DFT results

## D022 TiAl3, +0.8% uniaxial strain along [001]
PBEsol results
average volume per atom: 16 Å³ per atom

## AgAu in P3m1
PBEsol results
average volume per atom: 17 Å³ per atom

## rhombohedral BaTiO3, -3% uniaxial strain along [0001]
PET-MAD-S 1.6 (machine-learned potential) results
average volume per atom: 13 Å³ per atom
observed: unstrained BaTiO3 (R3m): volume 12.84 Å³/atom (diffraction)

## Ti3W3Al2 in R32, No. 155
r2SCAN results
average volume per atom: 16 Å³ per atom

## Sr3MgO4 in Pm-3m, No. 221
PBE results
average volume per atom: 16 Å³ per atom

## antifluorite Rb2S in Fm-3m, No. 225, at 2 GPa
PET-MAD-S 1.6+D3(BJ) (machine-learned potential) results
average volume per atom: 35 Å³ per atom
observed: Rb2S (Fm-3m) at ambient pressure: volume 37.31 Å³/atom (diffraction)

## face-centered cubic Al, +2% uniaxial strain along [001]
PET-OMAD-S (machine-learned potential) results
average volume per atom: 16 Å³ per atom
observed: unstrained Al (Fm-3m): volume 16.60 Å³/atom (diffraction)

## Al2AsSb in P-4m2, No. 115
PET-OMat-S (machine-learned potential) results
average volume per atom: 27 Å³ per atom

## TaRuRhAl in P4mm
r2SCAN results
average volume per atom: 15 Å³ per atom

## NaInO2 in R-3m, No. 166
PBEsol results
average volume per atom: 12 Å³ per atom

## Rh3Ni in P-6m2, No. 187
PBEsol results
average volume per atom: 13 Å³ per atom

## rock-salt CaSe
PBEsol results
average volume per atom: 25 Å³ per atom

## TaNbC2 in P4/mmm, No. 123
MACE-MPA-0 (machine-learned potential) results
average volume per atom: 11 Å³ per atom

## wurtzite ZnSe in P6_3mc, No. 186
Stillinger-Weber (force field) results
average volume per atom: 23 Å³ per atom
observed: volume 22.39 Å³/atom (diffraction)

## Ni3O in P6_322, No. 182
r2SCAN results
remark: doubtful
average volume per atom: 10 Å³ per atom

## Al2Sn in Fm-3m, No. 225
r²SCAN+D3(BJ)-ATM results
average volume per atom: 24 Å³ per atom